Computed values

indium gallium arsenide (InGa2As3) [P3m1, No. 156], neutral gallium antisite on the arsenic site (site 3 of 6), vs. pure elements, 36 atoms/cell by DFT-PBEsol (remark: doubtful: it includes the strain energy of another functional's geometry) -> formation enthalpy 1.95 eV
lanthanum diiodide [I4/mmm, No. 139], nanosheet, 1L by PBE+D3(BJ) -> workfunction 3.82 eV
Mo2SSe3 [P-6m2], Cl substituting for S, 1 in 6 by PBE+D3(BJ) (remark: doubtful: the moment doesn't fit the electron count, so bands are partly filled on this k-mesh) -> theoretical maximum gap around the Fermi energy 0.212 eV, theoretical gap between the highest occupied and lowest unoccupied levels 0.000 eV
SnSi7 [Cmm2], neutral Cu interstitial, 24-atom cell by DFT-PBEsol (remark: doubtful) -> total spin moment ms of the cell 0.002 μ_B, highest spin moment of any atom 0.000 μ_B
NaLi3TiSe4 [P-43m] by DFT-PBE -> highest Gamma-point phonon wavenumber of the calculated cell 415.8 cm⁻¹
rock-salt potassium hydride, (110) face, 11.9 Å thick layer by DFT-PBEsol -> E_vac − E_VBM 3.41 eV
selenium [C2, No. 5] by MACE-MPA-0+D3(BJ) (machine-learned potential) (remark: doubtful: it relaxed to a cell whose proportions differ from the given one's by over 8%) -> mean atomic volume 28.7 A^3/atom; vs expt.: Se (P21/c): volume = 29.81 Å³/atom (299 K, diffraction)
Sb2Te3 [Pnma], sheet, 2 layers by HSEsol -> theoretical VBM–CBM gap 0.84 eV; vs expt.: bulk Sb2Te3 (tetradymite, R-3m): band gap = 0.3 eV (298 K)
C1 Hf2 N1 [P-3m1, No. 164], substitutional zirconium on the hafnium site, on 1 of 18 sublattice sites by DFT-r2SCAN -> DOS near EF (about ±0.4 eV) 0.271 states/eV per atom
niobium iron antimonide [F-43m, No. 216], (110) face, 10.4 Å thick layer by DFT (LDA) -> workfunction 4.39 eV
magnesium zinc sulfide (Mg2ZnS3) [P-3m1, No. 164] by PBE+D3 -> theoretical smallest direct gap 2.157 eV
Nb1 S1 Se3 W1 [P3m1, No. 156], substitutional bismuth on the selenium site (site 1 of 3), on 1 of 12 sublattice sites by DFT (LDA) (remark: doubtful: it includes the strain energy of another functional's geometry) -> ΔE_sub 1.50 eV